Calculated properties

According to r2SCAN+rVV10, CH₅B₉Br₅Cs (space group P4/nmm) has a volume per atom of 17 Å^3/atom. As measured, it has a volume of 17.73 Å³/atom (150 K, diffraction). According to r²SCAN, ThInH (space group Cmcm) has a number of 6d electrons per thorium atom in filled states of 2.7, an EF-referenced center of mass of the occupied Th 6d partial DOS of -2.80 eV, a number of 5f electrons per thorium atom in filled states of 0.5, an EF-referenced center of mass of the occupied Th 5f partial DOS of -1.82 eV, a number of 5s electrons per indium atom in filled states of 1.0 and an EF-referenced center of mass of the occupied In 5s partial DOS of -6.02 eV. According to r²SCAN, La11Mg9Ni4 (space group Cmmm) has a dNN(La–Ni) of 2.84 angstrom, a dNN(Mg–Ni) of 3.11 angstrom and a dNN(La–Mg) of 3.33 angstrom. According to r²SCAN, PbCr5S8 (space group C2/m) has a ρλ figure of merit along the worst transport axis of 495 ×10⁻¹⁶ Ω m². At the r²SCAN level, La₁₀In₃Te₃ (space group P-62m) shows an ωp of 1.44 eV, a Fermi velocity vF (rms) of 1.88 ×10⁵ m/s, a figure of merit ρ0λ of 49.7 ×10⁻¹⁶ Ω m², a lowest free-carrier plasma energy of 1.35 eV, an ωp,max of 1.60 eV and a best-axis ρλ of 42.2 ×10⁻¹⁶ Ω m². At the r2SCAN shifted to the HSE06 gap level, Li₂Ca₂Si₂O₇ (space group P6₁22) shows a direct absorption onset at α = 1 μm⁻¹ of 7.13 eV, a calculated offset of the absorption onset above the band gap of 0.52 eV, a direct absorption onset at α = 10 μm⁻¹ of 7.90 eV, an α_dir(589 nm) of 0.00 per μm and a maximum theoretical PV efficiency for a 0.5-micrometer-thick absorber (direct absorption only) of 0.0 %. At the r²SCAN level, MgRuGa2 (space group Cmcm) shows a Ru 4d contribution to N(EF) in states per eV per Ru atom of 0.37, a Ga 4s contribution to N(EF) in states per eV per Ga atom of 0.023 and a Ga 4p contribution to N(EF) in states per eV per Ga atom of 0.29. At the r2SCAN+U+rVV10 level, TlVI4 (space group P-1) shows a dNN(V–I) of 2.76 angstrom and a dNN(Tl–I) of 3.40 angstrom. At the r2SCAN+U level, Na₃Mo(PO₄)₂ (space group P-3m1) shows an electron density-of-states effective mass of 6.0 m0, a NC (300 K) of 3.7e+20 cm⁻³, an energy offset of the next same-spin conduction band of 0.10 eV, a mh* of 2.9 m0, a m*_DOS,h of 7.8 m0 and an effective density of states in the valence band at 300 K of 5.5e+20 cm⁻³. According to r2SCAN+rVV10 shifted to the HSE06 gap, Cs₃Ac₂NpSe₆ (space group C2/m) has an index of refraction at 589 nm for light polarized perpendicular to the ab-plane of 2.20, a n(589 nm) at 28° from the b axis of 2.31 and a n(589 nm) at 28° from the a axis of 2.38. According to r²SCAN, K₃NaSi₄ (space group P2₁/c) has a volume per atom of 31 Å^3/atom. At the r²SCAN level, Ni8Pt3Ga (space group Cm) shows a number of 4p electrons per gallium atom in filled states of 2.5 and an EF-referenced center of mass of the occupied Ga 4p partial DOS of -4.82 eV. At the r²SCAN level, Sr₅In₄Ga (space group P4/mmm) shows an enthalpy of formation of -0.5 eV/atom. At the r²SCAN level, Li₂NbVS₄ (space group P-6m2) shows a TCW of -1480 K. According to r2SCAN with spin–orbit coupling, Sr₃GaN₃ (space group Pnma) has a VB spin splitting of 0.00 meV, a valence-band spin-splitting coefficient α of 0.00 eV Å, a conduction-band spin splitting Δc of 0.00 meV and a CB spin-splitting coefficient α of 0.00 eV Å. According to r²SCAN, TiV3B4 (space group Pmm2) has a principal EFG component Vzz at the Ti site of 0.61 ×10²¹ V/m², an EFG asymmetry parameter η at the Ti site of 0.59, a Ti quadrupolar coupling constant CQ (absolute value) of 3.65 MHz and a max. NQR freq. (Ti) of 0.753 MHz. At the r2SCAN+rVV10 level, C₁₄H₁₈Cl₂N₂O₂Ti (space group Cc) shows a volume per atom of 10 Å^3/atom. At the r2SCAN+rVV10 level, SrBi₂O₄ (space group C2/m) shows a K0 of 31 GPa. According to r²SCAN, Yb₄Ni₆Al₂₃ (space group C2/m) has a ρλ figure of merit along the worst transport axis of 64.5 ×10⁻¹⁶ Ω m². At the r²SCAN level, La₃Mg₃Al₈ (space group Immm) shows an interband contribution to ε2 at 3 eV of 16 and an interband contribution to ε2 at 5 eV of 6.0. At the r2SCAN+rVV10 level, W₃MoSe₈ (space group P-6m2) shows a calculated hydrostatic deformation potential of the lowest direct gap (dE/d ln V) of -0.89 eV and a K of 39.0 GPa. According to r²SCAN, Ni₄InSi (space group Pmc2₁) has an enthalpy of formation of -0.3 eV/atom. According to r2SCAN+rVV10, ReF₆ (space group Pnma) has an average atomic basin volume of rhenium from Bader analysis of 8.8 Å^3 and an average atomic basin volume of fluorine from Bader analysis of 14.1 Å^3. According to r²SCAN, MnP₂S₆ (space group C2/c) has an electron density-of-states effective mass of 3.5 m0, a NC (300 K) of 1.7e+20 cm⁻³, an energy offset of the next same-spin conduction band of 0.01 eV, a mh* of 2.0 m0, a m*_DOS,h of 2.2 m0 and an effective density of states in the valence band at 300 K of 8.5e+19 cm⁻³. At the r²SCAN level, YZrCu₂Ga₂ (space group P-6m2) shows a shear modulus of elasticity of 65.3 GPa, a Young's modulus of 162 GPa, a Poisson's ratio of 0.24, a mass per unit volume of 6.91 g/cc, a K of 102 GPa and a universal elastic anisotropy index of 0.18. At the r²SCAN level, schreibersite (Fe₂NiP) shows a DOS at the Fermi level of 0.50 per eV per atom. At the r2SCAN+rVV10 level, Al₂AmCl₈ (space group P2/c) shows a m(Am) of 6.63 μB. According to r2SCAN with spin–orbit coupling, KRuAsO₆ (space group P312) has a VB spin splitting of 8 meV and a conduction-band spin splitting Δc of 150 meV. At the r2SCAN+rVV10 level, Rb₂EuCl₅ (space group Pnma) shows a Js of 0.30 T. At the r²SCAN level, Ca2NiSi3 (space group Fmmm) shows a volume per atom of 20 Å^3/atom. According to r2SCAN+U, alpha-MnO₂ has an average atomic basin volume of manganese from Bader analysis of 6.7 Å^3 and an average atomic basin volume of oxygen from Bader analysis of 12.4 Å^3. According to r2SCAN+U, CoFe₃V₂(PO₄)₆ (space group P1) has a K0 of 156 GPa.